rock-salt strontium selenide, geometry optimized at the r²SCAN+rVV10 level
functional: evGW0
theoretical band gap: 4.21 eV
lab value: band gap 3.81 eV (NaCl type, single crystal, 2 K, indirect, X conduction band to Γ valence band)

KSi2P3 (C2/c), on the r2SCAN structure
functional: HSE06 hybrid DFT
theoretical band gap: 1.69 eV

Tl2TeI6 (P2_1/c)
functional: HSE06 hybrid DFT
theoretical band gap: 2.38 eV
lab value: optical gap 1.47 eV (optical)

perovskite gadolinium scandate
functional: revPBE+D3
theoretical band gap: 3.42 eV

KCu3S2 (C2/m), r²SCAN-relaxed geometry
functional: HSE06 hybrid DFT
theoretical band gap: 1.53 eV
lab value: band gap 1.46 eV (powder, UV-vis absorption)

chalcopyrite silver aluminum selenide, r²SCAN-relaxed geometry
functional: HISS
theoretical band gap: 2.79 eV
lab value: band gap 2.55 eV

half-Heusler HoNiSb, r²SCAN-relaxed geometry
functional: r²SCAN0
remark: 4f levels left out
theoretical band gap: 1.10 eV
lab value: band gap 0.15 eV (thermal activation gap)

K4Nb6O17 (tetrapotassium hexaniobate) (Pna2_1), r²SCAN-relaxed geometry
functional: TASK
theoretical band gap: 3.79 eV
lab value: band gap 3.3 eV

monoclinic chromium(II) sulfide
functional: r²SCAN0
theoretical band gap: 3.11 eV

mullite-type BiMn2O5
functional: r²SCAN+rVV10
theoretical band gap: 1.59 eV
lab value: band gap 1.2 eV (approximate value)

RbInS2 (C2/c), geometry optimized at the r²SCAN+rVV10 level
functional: HSE06 with spin-orbit coupling
theoretical band gap: 3.25 eV

Ba3P3O10Cl (Pca2_1)
functional: r²SCAN0
theoretical band gap: 8.18 eV

Rb3Nb2AsSe11 (Cc)
functional: r2SCAN meta-GGA
theoretical band gap: 1.45 eV

Bi12TiO20 (I23)
functional: B3LYP
theoretical band gap: 4.09 eV
lab value: band gap 3.1 eV (optical absorption edge)

c-Zr3N4 (I-43d)
functional: PBE0
theoretical band gap: 2.25 eV
lab value: band gap 1.6 eV (cubic Th3P4 type, direct; spectroscopy combined with theory, soft X-ray spectroscopy)

pyrite-type nickel diselenide (Pa-3)
functional: rev-vdW-DF2
theoretical band gap: 0.00 eV